Computed values

When Fe2SbTe in P-6m2 (-0.8% uniaxial strain along [0001]) is calculated with DFT-PBEsol, the magnetization M is 0.6 Bohr magnetons per atom. When CoKO2 in I-4 is calculated with DFT-PBE, the magnetization M is 0.0 Bohr magnetons per atom. When Pb2SbVO6 in Pmm2 is calculated with DFT-PBEsol, the magnetization M is 0.1 Bohr magnetons per atom. We ran DFT-r2SCAN on NbTiVO6 in Cm (+3% biaxial strain in the (001) plane) and found that its magnetization M is 0.2 Bohr magnetons per atom. When manganese phosphorus trisulfide (MnPS3) in C2/m (-1% biaxial strain in the (001) plane) is calculated with rev-vdW-DF2, the magnetization M is 0.0 Bohr magnetons per atom. We ran WC on PtFeMn in Fmm2 and found that its magnetization M is 0.0 Bohr magnetons per atom. We ran DFT-r2SCAN on Sr3FeSi5O14 in P1 and found that its magnetization M is 0.2 Bohr magnetons per atom. Measurements on FeNi3 (Pm-3m) find a saturation moment per atom of 1.183 μB (magnetic induction). We ran DFT (LDA) on awaruite (FeNi3) and found that its magnetization M is 1.2 Bohr magnetons per atom. We ran DFT-r2SCAN on MoOS in F-43m and found that its magnetization M is 0.7 Bohr magnetons per atom. In the lab, NiFe (alloy, Fm-3m) shows a saturation moment per atom of 1.64 μB (magnetic induction). We ran DFT-PBEsol on NiFe in R-3m and found that its magnetization M is 1.5 Bohr magnetons per atom. When Ag4NiO3 in C2/c is calculated with PBE+U, the magnetization M is 0.0 Bohr magnetons per atom. When MnAg2F4 in Fmmm is calculated with DFT-PBEsol, the magnetization M is 0.0 Bohr magnetons per atom.